Simulation summary

When PtNiCu₃ (P3m1) is calculated with PET-OMat-S (machine-learned potential), the G_VRH is 26.10 GPa, the modulus of elasticity (Hill average) is 73.66 GPa, the stiffness matrix element C11 is 180.1 GPa, the stiffness matrix element C12 is 134.2 GPa, the stiffness matrix element C13 is 79.20 GPa and the stiffness matrix element C33 is 306.2 GPa.
We ran DFT-PBEsol on Zn₃CdTe₄ (P4̄3m) and found that its G_VRH is 21.08 GPa, its modulus of elasticity (Hill average) is 55.22 GPa, its stiffness matrix element C11 is 66.61 GPa, its stiffness matrix element C12 is 39.40 GPa and its stiffness matrix element C44 is 28.26 GPa.
When layered hexagonal AlN is calculated with PET-OMat-S (machine-learned potential), the G_VRH is 119.2 GPa, the modulus of elasticity (Hill average) is 298.3 GPa, the energy relative to wurtzite is 114.8 meV atom⁻¹, the Poisson's ratio (Hill) is 0.251, the longitudinal sound velocity vl (polycrystalline) is 10.22 km s⁻¹ and the polycrystalline shear wave velocity is 5.897 km s⁻¹. As measured, AlN (P63mc) has a shear modulus of 130 GPa, a Young's modulus of 300 GPa (ceramic, 95% purity, zero open porosity), a Poisson's ratio of 0.238 (ceramic, hot pressed, 1% porosity), a longitudinal speed of sound of 10.45 km/s (ceramic, sintered, 4-6 um grains, 1-2% voids) and a transverse speed of sound of 6.396 km/s (single crystal, average of measured single-crystal elastic constants).
We ran SevenNet-0 (machine-learned potential) on In₂TeP (R3̄m) and found that its G_VRH is 22.71 GPa, its modulus of elasticity (Hill average) is 58.44 GPa, its stiffness matrix element C11 is 76.52 GPa, its stiffness matrix element C12 is 28.09 GPa, its stiffness matrix element C13 is 32.26 GPa and its stiffness matrix element C33 is 72.40 GPa.
We ran CHGNet 0.3.0 (machine-learned potential) on BaSrNiO3 (Imm2) and found that its G_VRH is 30.17 GPa, its modulus of elasticity (Hill average) is 79.67 GPa, its Poisson's ratio (Hill) is 0.321, its longitudinal sound velocity vl (polycrystalline) is 4.521 km s⁻¹, its polycrystalline shear wave velocity is 2.323 km s⁻¹ and its Debye temperature (elastic) is 304.7 K.
We ran SevenNet-l3i5 (machine-learned potential) on Ba₃TaTi₂O₉ (P4/mmm) and found that its G_VRH is 85.11 GPa, its modulus of elasticity (Hill average) is 211.8 GPa, its stiffness matrix element C11 is 278.7 GPa, its stiffness matrix element C12 is 99.35 GPa, its stiffness matrix element C13 is 83.07 GPa and its stiffness matrix element C33 is 183.4 GPa.
We ran WC on antifluorite Mg₂Si and found that its G_VRH is 46.23 GPa, its modulus of elasticity (Hill average) is 108.8 GPa, its stiffness matrix element C11 is 118.8 GPa, its stiffness matrix element C12 is 24.60 GPa, its stiffness matrix element C44 is 45.65 GPa and its Poisson's ratio (Hill) is 0.176. When it is measured, the shear modulus is 47.6 GPa (Voigt average from measured stiffnesses), the Young's modulus is 120 GPa (antifluorite), the C11 is 121 GPa, the C12 is 22 GPa (single crystal, 298 K, adiabatic), the C44 is 46.4 GPa (sound velocities) and the Poisson's ratio is 0.18.
When MgCd₃S₂Se₂ (P3m1) is calculated with PET-MAD-S 1.6 (machine-learned potential), the G_VRH is 16.77 GPa, the modulus of elasticity (Hill average) is 45.56 GPa, the stiffness matrix element C11 is 76.20 GPa, the stiffness matrix element C12 is 44.72 GPa, the stiffness matrix element C13 is 38.22 GPa and the stiffness matrix element C33 is 89.49 GPa.
When B1 ScN is calculated with DFT-r2SCAN, the G_VRH is 168.4 GPa, the modulus of elasticity (Hill average) is 399.9 GPa, the stiffness matrix element C11 is 419.0 GPa, the stiffness matrix element C12 is 110.1 GPa and the stiffness matrix element C44 is 178.5 GPa.
When B₂TaNbO₈ (I4̄m2) is calculated with MACE-MPA-0 (machine-learned potential), the G_VRH is 135.5 GPa, the modulus of elasticity (Hill average) is 341.6 GPa, the stiffness matrix element C11 is 439.5 GPa, the stiffness matrix element C12 is 25.44 GPa, the stiffness matrix element C13 is 178.0 GPa and the stiffness matrix element C33 is 603.6 GPa.
When WMoSe₄ (P6̄m2) is calculated with r2SCAN+rVV10, the G_VRH is 36.27 GPa, the modulus of elasticity (Hill average) is 87.85 GPa, the stiffness matrix element C11 is 194.2 GPa, the stiffness matrix element C12 is 44.21 GPa and the stiffness matrix element C13 is 10.93 GPa.
We ran rigid-ion Morse (force field) on Ba₂SrTi₃O₉ (Pmm2) (remark: doubtful) and found that its G_VRH is 89.56 GPa, its modulus of elasticity (Hill average) is 227.4 GPa, its Poisson's ratio (Hill) is 0.270, its longitudinal sound velocity vl (polycrystalline) is 7.044 km s⁻¹, its polycrystalline shear wave velocity is 3.957 km s⁻¹ and its Debye temperature (elastic) is 563.7 K.
When In₄Bi₃Sb (P4̄3m) is calculated with DFT (LDA), the G_VRH is 15.59 GPa, the modulus of elasticity (Hill average) is 41.48 GPa, the stiffness matrix element C11 is 54.99 GPa, the stiffness matrix element C12 is 33.80 GPa, the stiffness matrix element C44 is 20.18 GPa and the Poisson's ratio (Hill) is 0.331.
We ran MACE-MPA-0 (machine-learned potential) on Hf₂CGe (Imm2) and found that its G_VRH is 56.33 GPa, its modulus of elasticity (Hill average) is 139.5 GPa, its Poisson's ratio (Hill) is 0.239, its longitudinal sound velocity vl (polycrystalline) is 3.669 km s⁻¹, its polycrystalline shear wave velocity is 2.150 km s⁻¹ and its Debye temperature (elastic) is 287.5 K.
When Pd₃Li₃Al₂ (Pmm2) is calculated with PET-OMat-S (machine-learned potential), the G_VRH is 29.33 GPa and the modulus of elasticity (Hill average) is 79.43 GPa.
We ran PET-MAD-S 1.6 (machine-learned potential) on CsNaF₂ (P4/mmm) and found that its G_VRH is 13.72 GPa, its modulus of elasticity (Hill average) is 35.97 GPa, its stiffness matrix element C11 is 50.82 GPa, its stiffness matrix element C12 is 28.22 GPa, its stiffness matrix element C13 is 15.23 GPa and its stiffness matrix element C33 is 66.37 GPa.
We ran PET-OMat-S (machine-learned potential) on Cu2Co2N (P4/mmm) and found that its G_VRH is 64.09 GPa, its modulus of elasticity (Hill average) is 170.9 GPa, its stiffness matrix element C11 is 291.2 GPa, its stiffness matrix element C12 is 88.06 GPa, its stiffness matrix element C13 is 123.8 GPa and its stiffness matrix element C33 is 286.6 GPa.
We ran DFT-PBEsol on Fe (Fm-3m) (remark: doubtful) and found that its G_VRH is 193.7 GPa, its modulus of elasticity (Hill average) is 482.1 GPa, its stiffness matrix element C11 is 472.1 GPa, its stiffness matrix element C12 is 235.3 GPa, its stiffness matrix element C44 is 269.4 GPa and its largest atomic spin magnetic moment is 0.389 μB. Experiment gives Fe (Im-3m) a Young's modulus of 210 GPa (welded). Experiment gives Fe (α, bcc, Im-3m) a shear modulus of 84 GPa. Experiment gives Fe (γ, Fm-3m) an ordered moment of 0.7 μB (for Fe, neutron diffraction).
We ran DFT (LDA) on Sn₂PbSi₅ (P4̄2m) (remark: doubtful: differences from other cells or methods may come from unequal k-meshes, smearings or other settings) and found that its G_VRH is 44.89 GPa, its modulus of elasticity (Hill average) is 110.9 GPa, its stiffness matrix element C11 is 113.5 GPa, its stiffness matrix element C12 is 47.37 GPa, its stiffness matrix element C13 is 48.17 GPa and its stiffness matrix element C33 is 113.9 GPa.
We ran PET-OMat-S (machine-learned potential) on HfCrN₂ (P3̄m1) and found that its G_VRH is 122.8 GPa, its modulus of elasticity (Hill average) is 311.3 GPa, its stiffness matrix element C11 is 371.1 GPa, its stiffness matrix element C12 is 94.80 GPa, its stiffness matrix element C13 is 159.4 GPa and its stiffness matrix element C33 is 474.1 GPa.
When wurtzite GaSb is calculated with DFT-PBE (remark: doubtful), the G_VRH is 28.39 GPa, the modulus of elasticity (Hill average) is 70.64 GPa, the stiffness matrix element C11 is 87.53 GPa, the stiffness matrix element C12 is 30.51 GPa, the stiffness matrix element C13 is 18.81 GPa and the stiffness matrix element C33 is 102.9 GPa. Experimentally, GaSb (cubic, F-43m) has a Young's modulus of 76 GPa (298 K). Experimentally, GaSb (phase not stated) has a shear modulus of 34.2 GPa (isotropic average).
We ran PET-OMat-S (machine-learned potential) on SnSi₂Ge₃ (P3m1) and found that its G_VRH is 38.37 GPa, its modulus of elasticity (Hill average) is 94.56 GPa, its stiffness matrix element C11 is 110.0 GPa, its stiffness matrix element C12 is 35.29 GPa, its stiffness matrix element C13 is 25.35 GPa and its stiffness matrix element C33 is 138.5 GPa.
We ran PET-OMAD-S (machine-learned potential) on ZrGeSi₂O₈ (Pm) and found that its G_VRH is 144.5 GPa and its modulus of elasticity (Hill average) is 362.4 GPa.
We ran DFT-PBEsol on LaEuO₃ (P3m1) and found that its G_VRH is 44.40 GPa, its modulus of elasticity (Hill average) is 119.0 GPa, its stiffness matrix element C11 is 214.4 GPa, its stiffness matrix element C12 is 126.3 GPa, its stiffness matrix element C13 is 88.75 GPa and its stiffness matrix element C33 is 134.2 GPa.
When HfZr₂MoO₈ (Pmm2) is calculated with PET-OMat-S (machine-learned potential), the G_VRH is 88.64 GPa and the modulus of elasticity (Hill average) is 227.0 GPa.
We ran PET-OMAD-S (machine-learned potential) on TiTaAl6 (Cmmm) and found that its G_VRH is 87.75 GPa, its modulus of elasticity (Hill average) is 209.1 GPa, its Poisson's ratio (Hill) is 0.192, its longitudinal sound velocity vl (polycrystalline) is 6.648 km s⁻¹, its polycrystalline shear wave velocity is 4.106 km s⁻¹ and its Debye temperature (elastic) is 539.8 K.
When w-BN (P6₃mc) is calculated with vdW-DF-C09, the G_VRH is 383.1 GPa, the modulus of elasticity (Hill average) is 860.9 GPa and the ΔE relative to P6̄m2 is -105.1 meV atom⁻¹. In experiments on BN (cubic, F-43m), the shear modulus is 409 GPa. In experiments on BN (hexagonal, P63/mmc), the Young's modulus is 33.8 GPa (ceramic, 298 K, hot-pressed, perpendicular to pressing direction).
When HfVW (Imma) is calculated with PET-OMat-S (machine-learned potential), the G_VRH is 49.46 GPa, the modulus of elasticity (Hill average) is 135.4 GPa, the Poisson's ratio (Hill) is 0.368, the longitudinal sound velocity vl (polycrystalline) is 4.238 km s⁻¹, the polycrystalline shear wave velocity is 1.935 km s⁻¹ and the Debye temperature (elastic) is 251.0 K.
We ran PET-OMat-S (machine-learned potential) on spinel Co₃O₄ and found that its G_VRH is 76.32 GPa, its modulus of elasticity (Hill average) is 202.2 GPa, its Poisson's ratio (Hill) is 0.325, its longitudinal sound velocity vl (polycrystalline) is 7.036 km s⁻¹, its polycrystalline shear wave velocity is 3.586 km s⁻¹ and its Debye temperature (elastic) is 562.4 K. Experimentally, Co3O4 (Fd-3m) has a shear modulus of 83.7 GPa (polycrystal, 295 K, resonant ultrasound spectroscopy), a Young's modulus of 219 GPa (polycrystal, 295 K, resonant ultrasound spectroscopy), a Poisson's ratio of 0.308 (polycrystal, 295 K, resonant ultrasound spectroscopy) and a Debye temperature of 525 K (298 K, diffraction, neutron temperature factor).
When Ga₂AlNAs₂ (P3m1) is calculated with MACE-MPA-0 (machine-learned potential), the G_VRH is 33.15 GPa, the modulus of elasticity (Hill average) is 87.74 GPa, the stiffness matrix element C11 is 116.1 GPa, the stiffness matrix element C12 is 55.00 GPa, the stiffness matrix element C13 is 59.71 GPa and the stiffness matrix element C33 is 179.6 GPa.
When Ni₆PbSb (P4/mmm) is calculated with MACE-MPA-0 (machine-learned potential), the G_VRH is 67.72 GPa, the modulus of elasticity (Hill average) is 177.0 GPa, the stiffness matrix element C11 is 224.2 GPa, the stiffness matrix element C12 is 115.8 GPa, the stiffness matrix element C13 is 117.0 GPa and the stiffness matrix element C33 is 226.3 GPa.
When Li2MgMnPd4 (R-3m) is calculated with PET-OMat-S (machine-learned potential), the G_VRH is 34.56 GPa, the modulus of elasticity (Hill average) is 92.19 GPa, the stiffness matrix element C11 is 152.6 GPa, the stiffness matrix element C12 is 69.22 GPa, the stiffness matrix element C13 is 56.07 GPa and the stiffness matrix element C33 is 163.6 GPa.